DFT results

AM05 run on body-centered cubic W, (111) facet, 10.1 Å film (remark: doubtful: it includes the strain energy of another functional's geometry) finished: surface energy σ = 3.9 J/m² [observed: W (bcc, Im-3m): mean surface energy = 2.8 J/m²]
r2SCAN+rVV10 run on NaCl-type ScS, (110) facet, 5.5 Å film (remark: doubtful: it includes the strain energy of another functional's geometry) finished: surface energy σ = 1.3 J/m²
HSE06@PBE run on Cs2HF [R-3m, rhombohedral], (11-20) facet, 6.5 Å film finished: theoretical lowest direct bandgap = 3.139 eV
GGA-PBEsol run on Ir3RuSe8 [R-3, rhombohedral] (remark: doubtful) finished: DOS within ~0.4 eV of EF = 0.618 states/eV per atom
GGA-PBE run on WMoS2Se2 [P3m1, trigonal], neutral sulfur vacancy (V_S) (next to 3 W), under -1.5% of biaxial strain in the (0001) plane, 24-atom cell, from the pure elements (remark: doubtful: it includes the strain energy of another functional's geometry) finished: defect formation enthalpy ΔHf = 3.2 eV
GGA-PBEsol run on Cu3Rh [Pm-3m, cubic] finished: ΔH_mix from the Fm-3m end members Rh and Cu = 57.99 meV per atom, νH = 0.381, polycrystalline longitudinal sound velocity = 5.051 km s⁻¹, speed of sound (shear waves, polycrystal) = 2.215 km s⁻¹, Debye temperature (elastic) = 325.3 K
PW91 run on Bi2SeSCl2 [Pmc21] finished: effective mass of electrons = 0.41 m0
rev-vdW-DF2 run on AlGa2Nb3N8 [Pm, monoclinic] finished: theoretical energy gap = 1.5 eV
GGA-PBEsol run on YTeF [R-3m, rhombohedral], (11-20) facet, 6.1 Å film finished: avg. NN distance rNN = 2.551 Å, slab thickness between the outermost nuclei = 4.855 Å, closest atom–atom distance = 2.145 Å
WC run on InBi2GaO6 [R3] finished: formation energy from the elements = -1.5 eV atom⁻¹
DFT-LDA run on rutile VO2 [P42/mnm], (100) surface, 6.9 Å film (remark: doubtful: it includes the strain energy of another functional's geometry) finished: surface energy σ = 1.1 J/m²
PET-OMat-S (machine-learned potential) run on rock-salt PbTe [Fm-3m, cubic] finished: average volume per atom = 35 Å^3/atom [observed: volume = 33.90 Å³/atom (diffraction)]
PET-OMAD-S (machine-learned potential) run on ordered Ta0.5Nb0.5Cr2 [F-43m, cubic], titanium atom occupying a tantalum lattice site (Ti_Ta), 1 in 4 finished: substitution energy E_sub = 0.0 eV
GGA-PBE run on Mg2CdZn3O6 [P31m, trigonal] (remark: doubtful) finished: mh* (harmonic average over directions) = 0.668 m0
GGA-PBEsol run on MgZn3Si4N8 [P1, triclinic] finished: calculated density = 4.460 g/cm³, avg. NN distance rNN = 1.817 Å, lattice parameter along the a axis = 5.019 Å, lattice parameter b = 5.246 Å, length of lattice vector c = 6.290 Å, mean nearest-neighbour (NN) distance of magnesium for a coordination number of 4 = 2.070 Å
rev-vdW-DF2 run on MgPb3O4 [P4mm], Sb substituting for Pb (site 3 of 3), 1 in 12 (remark: doubtful) finished: substitution energy E_sub = 0.5 eV